Calculated properties

Crystal  Symmetry  Functional  Cell volume per atom [Å³/atom]  lab value
Ni7PdPt3  No. 1  r2SCAN  12.4  -
La2Ni4As3P  P-4m2  r2SCAN  16.6  -
Mg12In6Al  No. 148  r2SCAN  23.5  -
Sr5Al6  No. 187  r2SCAN  28.9  -
Ca3MgPd8  R3m  r2SCAN  18.3  -
LaNi8P5  No. 59  r2SCAN  12.6  -
YSCl  No. 59  r2SCAN+rVV10  26.5  -
CsGdMnO3  Cmcm  r2SCAN+U  19.4  -
ordered IrGe0.5Si0.5  No. 31  r2SCAN  14.9  -
KEuZnS3  No. 63  r2SCAN+rVV10  24.9  -
Rh2PtGe  No. 63  r2SCAN  14.4  -
Li7Sn3  No. 11  r2SCAN  18.2  volume = 18.36 Å³/atom (diffraction)
Nb6PtAl  No. 200  r2SCAN  17.3  -
Am2O2(SO4)  No. 15  r2SCAN  12.9  -
CsKFeBr4  No. 2  r2SCAN+U+rVV10  34.4  -
FeRhSbO6  P-31c  r2SCAN+U  10.9  -
RbLiSO4 (rubidium lithium sulfate)  No. 14  r2SCAN  15.0  volume = 15.01 Å³/atom (diffraction)
Pu2N2Te  No. 139  r2SCAN  19.4  -
Ca2MgSe3  Immm  r2SCAN  24.3  -
C14H18Ag2I4N2  No. 2  r2SCAN+rVV10  13.1  volume = 13.71 Å³/atom (298 K, diffraction)
Rb2US3  No. 12  r2SCAN+rVV10  29.6  -
Cu3AsS  P21/m  r2SCAN  16.7  -
CuInHfSe2S  No. 63  r2SCAN  22.3  -
ordered Mg0.75Cd0.25Cl2  No. 166  r2SCAN+rVV10  22.9  -
V2O3(SeO3)2  P21/c  r2SCAN  13.4  volume = 13.23 Å³/atom (293 K, diffraction)
La2Rh4AuGe3  No. 115  r2SCAN  19.0  -
Pd4PtCu7  No. 164  r2SCAN  13.1  -
HfCr6P4  No. 187  r2SCAN  13.3  -
ScAgGe  No. 62  r2SCAN  18.4  -
Rh2NbSn  I4/mmm  r2SCAN  16.1  -
In2Sn4Bi  Cmmm  r2SCAN  28.5  -
NdOs2Si2  I4/mmm  r2SCAN  17.4  -